{"compound": "trigonal HfTiS2Se2", "space_group": "P-3m1, no. 164", "system": "-1% biaxial strain in the (0001) plane", "method": "r2SCAN+D3(BJ)", "length of lattice vector a [Å]": 3.549, "unit-cell edge length c [Å]": 11.90, "D_calc [g/cm3]": 5.739, "mean nearest-neighbour distance [Å]": 2.538, "smallest first-neighbour distance of hafnium [Å]": 2.622, "distance from hafnium to the furthest atom in its first coordination sphere [Å]": 2.622}
{"compound": "hexagonal Zr3NiLiCuAl3", "space_group": "P-62c, no. 190", "system": "at 12 GPa", "method": "r²SCAN", "length of lattice vector a [Å]": 6.364, "unit-cell edge length c [Å]": 7.786, "D_calc [g/cm3]": 5.884, "mean nearest-neighbour distance [Å]": 2.511, "smallest first-neighbour distance of copper [Å]": 2.461, "distance from copper to the furthest atom in its first coordination sphere [Å]": 2.739}
{"compound": "tetragonal Mo5Ni4", "space_group": "I4/mmm, no. 139", "system": "-1% uniaxial strain along [110]", "method": "r²SCAN", "length of lattice vector a [Å]": 8.169, "unit-cell edge length c [Å]": 3.585, "D_calc [g/cm3]": 9.920, "mean nearest-neighbour distance [Å]": 2.576, "smallest first-neighbour distance of nickel [Å]": 2.568, "distance from nickel to the furthest atom in its first coordination sphere [Å]": 2.759}
{"compound": "hexagonal Ti4AlN3", "space_group": "P6_3/mmc, no. 194", "method": "r²SCAN", "length of lattice vector a [Å]": 2.985, "unit-cell edge length c [Å]": 23.41, "D_calc [g/cm3]": 4.788, "mean nearest-neighbour distance [Å]": 2.182, "lab value": "a = 2.99, c = 23.37 Å, density 4.6 g/cm³ (polycrystal, less than 1 vol% TiN)"}
{"compound": "dhcp Al", "method": "r²SCAN", "length of lattice vector a [Å]": 2.818, "unit-cell edge length c [Å]": 9.262, "D_calc [g/cm3]": 2.813, "mean nearest-neighbour distance [Å]": 2.818, "lab value": "Al (fcc, Fm-3m): density 2.7 g/cm³"}
{"compound": "monoclinic Ba2Bi2O7", "space_group": "C2/m, no. 12", "system": "-2.4% biaxial strain in the (010) plane", "method": "r²SCAN", "length of lattice vector a [Å]": 7.164, "b-axis lattice constant [Å]": 11.77, "unit-cell edge length c [Å]": 5.709, "D_calc [g/cm3]": 5.706, "mean nearest-neighbour distance [Å]": 2.112, "smallest first-neighbour distance of barium [Å]": 2.574}
{"compound": "tetragonal Ir3CuAl4", "space_group": "P4/mmm, no. 123", "method": "r²SCAN", "length of lattice vector a [Å]": 2.972, "unit-cell edge length c [Å]": 12.04, "D_calc [g/cm3]": 11.68, "mean nearest-neighbour distance [Å]": 2.580}
{"compound": "tetragonal ordered Mg0.4Cd0.6Se", "space_group": "I-4m2, no. 119", "method": "HSE06", "length of lattice vector a [Å]": 4.298, "unit-cell edge length c [Å]": 30.22, "D_calc [g/cm3]": 4.645, "mean nearest-neighbour distance [Å]": 2.612}
{"compound": "Pd8Cu3", "space_group": "C2/m", "method": "r²SCAN", "length of lattice vector a [Å]": 8.668, "b-axis lattice constant [Å]": 3.798, "unit-cell edge length c [Å]": 9.770, "D_calc [g/cm3]": 11.12, "mean nearest-neighbour distance [Å]": 2.687, "conventional unit cell angle β [°]": 104.7}
{"compound": "trigonal ordered Cs1.5Rb1.5Bi", "space_group": "P3m1, no. 156", "method": "HSE06", "length of lattice vector a [Å]": 6.555, "unit-cell edge length c [Å]": 11.96, "D_calc [g/cm3]": 4.003, "mean nearest-neighbour distance [Å]": 3.872}
{"compound": "monoclinic C18H12", "space_group": "C2/c, no. 15", "system": "at 1.5 GPa", "method": "HSE06+D3", "length of lattice vector a [Å]": 22.09, "b-axis lattice constant [Å]": 5.847, "unit-cell edge length c [Å]": 8.080, "D_calc [g/cm3]": 1.464, "mean nearest-neighbour distance [Å]": 1.146, "smallest first-neighbour distance of carbon [Å]": 1.078, "lab value": "C18H12 (C2/c): b = 6.205 Å (synchrotron powder X-ray diffraction, on the paper's own axes)"}
{"compound": "TcPdO4", "space_group": "P21/c", "system": "-1.5% biaxial strain in the (001) plane", "method": "r²SCAN", "length of lattice vector a [Å]": 5.481, "b-axis lattice constant [Å]": 4.477, "unit-cell edge length c [Å]": 5.662, "D_calc [g/cm3]": 6.928, "mean nearest-neighbour distance [Å]": 1.911, "smallest first-neighbour distance of oxygen [Å]": 1.874}
{"compound": "ScSb3Se4Te2", "space_group": "Cm", "method": "rev-vdW-DF2", "length of lattice vector a [Å]": 19.63, "b-axis lattice constant [Å]": 4.063, "unit-cell edge length c [Å]": 7.215, "D_calc [g/cm3]": 5.700, "mean nearest-neighbour distance [Å]": 2.787, "conventional unit cell angle β [°]": 96.44}
{"compound": "rhombohedral Ga2Al5As2Sb5", "space_group": "R3m, no. 160", "method": "r²SCAN", "length of lattice vector a [Å]": 4.263, "unit-cell edge length c [Å]": 73.19, "D_calc [g/cm3]": 4.469, "mean nearest-neighbour distance [Å]": 2.577}
{"compound": "orthorhombic Ni2Se", "space_group": "Cmcm, no. 63", "system": "-1% uniaxial strain along [001]", "method": "r2SCAN+rVV10", "length of lattice vector a [Å]": 3.530, "b-axis lattice constant [Å]": 14.55, "unit-cell edge length c [Å]": 3.546, "D_calc [g/cm3]": 7.160, "mean nearest-neighbour distance [Å]": 2.290, "smallest first-neighbour distance of nickel [Å]": 2.283}
{"compound": "orthorhombic Y2Ni8SiGe", "space_group": "Immm, no. 71", "method": "r²SCAN", "length of lattice vector a [Å]": 5.019, "b-axis lattice constant [Å]": 7.889, "unit-cell edge length c [Å]": 8.200, "D_calc [g/cm3]": 7.652, "mean nearest-neighbour distance [Å]": 2.435}
{"compound": "In2S2Te", "space_group": "Immm", "method": "r²SCAN", "length of lattice vector a [Å]": 3.916, "b-axis lattice constant [Å]": 5.405, "unit-cell edge length c [Å]": 12.94, "D_calc [g/cm3]": 5.110, "mean nearest-neighbour distance [Å]": 2.661}
{"compound": "orthorhombic In2ZnN", "space_group": "Cmcm, no. 63", "method": "r²SCAN", "length of lattice vector a [Å]": 3.353, "b-axis lattice constant [Å]": 16.58, "unit-cell edge length c [Å]": 4.868, "D_calc [g/cm3]": 7.586, "mean nearest-neighbour distance [Å]": 2.423, "smallest first-neighbour distance of indium [Å]": 2.289}
{"compound": "hexagonal KCdCO3F", "space_group": "P-6m2, no. 187", "system": "at 1.5 GPa", "method": "r²SCAN", "length of lattice vector a [Å]": 5.019, "unit-cell edge length c [Å]": 4.405, "D_calc [g/cm3]": 3.984, "mean nearest-neighbour distance [Å]": 1.754, "smallest first-neighbour distance of fluorine [Å]": 2.203, "distance from fluorine to the furthest atom in its first coordination sphere [Å]": 2.203, "lab value": "KCdCO3F (P-6m2) at ambient pressure: a = 5.132, c = 4.432 Å (293 K, diffraction)"}
{"compound": "monoclinic ordered Ta1.5Nb0.5O5", "space_group": "Cm, no. 8", "system": "at 8 GPa", "method": "r²SCAN", "remark": "doubtful: the cell's symmetry or starting geometry may have kept it from a lower structure", "length of lattice vector a [Å]": 7.528, "b-axis lattice constant [Å]": 7.494, "unit-cell edge length c [Å]": 6.678, "D_calc [g/cm3]": 7.319, "dilatation ΔV/V [%]": -6.898}
{"compound": "monoclinic ordered Y2Si2.5Ge0.5", "space_group": "C2/m, no. 12", "system": "-1% uniaxial strain along [001]", "method": "r²SCAN", "length of lattice vector a [Å]": 7.249, "b-axis lattice constant [Å]": 8.469, "unit-cell edge length c [Å]": 7.154, "D_calc [g/cm3]": 4.684, "mean nearest-neighbour distance [Å]": 2.672, "smallest first-neighbour distance of silicon [Å]": 2.397}
{"compound": "monoclinic Sr2GeO2Te2", "space_group": "C2/m, no. 12", "system": "at 3 GPa", "method": "HSE06", "length of lattice vector a [Å]": 11.82, "b-axis lattice constant [Å]": 4.024, "unit-cell edge length c [Å]": 7.563, "D_calc [g/cm3]": 5.803, "mean nearest-neighbour distance [Å]": 2.291, "smallest first-neighbour distance of strontium [Å]": 2.467}
{"compound": "orthorhombic AgGaTe2", "space_group": "Amm2, no. 38", "system": "-1.6% uniaxial strain along [010]", "method": "r²SCAN", "length of lattice vector a [Å]": 8.958, "b-axis lattice constant [Å]": 8.692, "unit-cell edge length c [Å]": 12.75, "D_calc [g/cm3]": 5.792, "mean nearest-neighbour distance [Å]": 2.659, "smallest first-neighbour distance of gallium [Å]": 2.609, "lab value": "unstrained AgGaTe2 (chalcopyrite, I-42d): density 6.05 g/cm³ (X-ray)"}
{"compound": "rhombohedral Sc2InSe", "space_group": "R-3m, no. 166", "system": "-1.5% uniaxial strain along [11-20]", "method": "r²SCAN", "length of lattice vector a [Å]": 3.689, "unit-cell edge length c [Å]": 22.98, "D_calc [g/cm3]": 5.269, "mean nearest-neighbour distance [Å]": 2.775, "smallest first-neighbour distance of indium [Å]": 3.032, "distance from indium to the furthest atom in its first coordination sphere [Å]": 3.035}
{"compound": "monoclinic Mg4NiPtS8", "space_group": "C2/m, no. 12", "method": "r²SCAN", "length of lattice vector a [Å]": 12.68, "b-axis lattice constant [Å]": 7.110, "unit-cell edge length c [Å]": 7.297, "D_calc [g/cm3]": 3.721, "mean nearest-neighbour distance [Å]": 2.372, "conventional unit cell angle β [°]": 124.5}
{"compound": "monoclinic Cr2TiTe2Se2", "space_group": "Cm, no. 8", "system": "-1% uniaxial strain along [100]", "method": "PBEsol", "length of lattice vector a [Å]": 13.48, "b-axis lattice constant [Å]": 3.715, "unit-cell edge length c [Å]": 6.660, "D_calc [g/cm3]": 6.431, "mean nearest-neighbour distance [Å]": 2.564, "smallest first-neighbour distance of titanium [Å]": 2.546}
{"compound": "monoclinic AlNbO4", "system": "+1.5% uniaxial strain along [010]", "method": "HSE06", "length of lattice vector a [Å]": 12.04, "b-axis lattice constant [Å]": 3.818, "unit-cell edge length c [Å]": 6.437, "D_calc [g/cm3]": 4.329, "mean nearest-neighbour distance [Å]": 1.856, "smallest first-neighbour distance of niobium [Å]": 1.779, "lab value": "AlNbO4 (C2/m): a = 12.156, b = 3.735, c = 6.489 Å (X-ray powder diffraction, on the paper's own axes)"}
{"compound": "MgTe", "space_group": "R-3m", "method": "rev-vdW-DF2", "length of lattice vector a [Å]": 4.643, "unit-cell edge length c [Å]": 21.24, "D_calc [g/cm3]": 3.817, "mean nearest-neighbour distance [Å]": 2.801, "lab value": "MgTe (hexagonal, P63mc): density 3.86 g/cm³"}
{"compound": "BaO6Br2", "space_group": "C2/c", "method": "r²SCAN", "length of lattice vector a [Å]": 12.35, "b-axis lattice constant [Å]": 7.993, "unit-cell edge length c [Å]": 8.580, "D_calc [g/cm3]": 3.993, "mean nearest-neighbour distance [Å]": 1.787, "conventional unit cell angle β [°]": 129.5, "lab value": "a = 13.315, b = 7.902, c = 8.58 Å (single crystal, single-crystal X-ray diffraction, on the paper's own axes)"}
{"compound": "MoRuCo", "space_group": "Amm2", "system": "+0.5% biaxial strain in the (001) plane", "method": "r²SCAN", "length of lattice vector a [Å]": 4.245, "b-axis lattice constant [Å]": 2.683, "unit-cell edge length c [Å]": 13.81, "D_calc [g/cm3]": 10.80, "mean nearest-neighbour distance [Å]": 2.566, "smallest first-neighbour distance of molybdenum [Å]": 2.551}
{"compound": "tetragonal CuPTe3", "space_group": "P4_2/mnm, no. 136", "system": "-1.5% biaxial strain in the (001) plane", "method": "r²SCAN", "length of lattice vector a [Å]": 5.575, "unit-cell edge length c [Å]": 17.64, "D_calc [g/cm3]": 5.783, "mean nearest-neighbour distance [Å]": 2.538, "smallest first-neighbour distance of tellurium [Å]": 2.514, "distance from tellurium to the furthest atom in its first coordination sphere [Å]": 2.669}
{"compound": "L12 Ni3Al", "method": "PBEsol", "length of lattice vector a [Å]": 3.519, "D_calc [g/cm3]": 7.737, "mean nearest-neighbour distance [Å]": 2.488, "smallest first-neighbour distance of aluminum [Å]": 2.488, "distance from aluminum to the furthest atom in its first coordination sphere [Å]": 2.488, "lab value": "a = 3.57 Å (γ'), density 7.5 g/cm³"}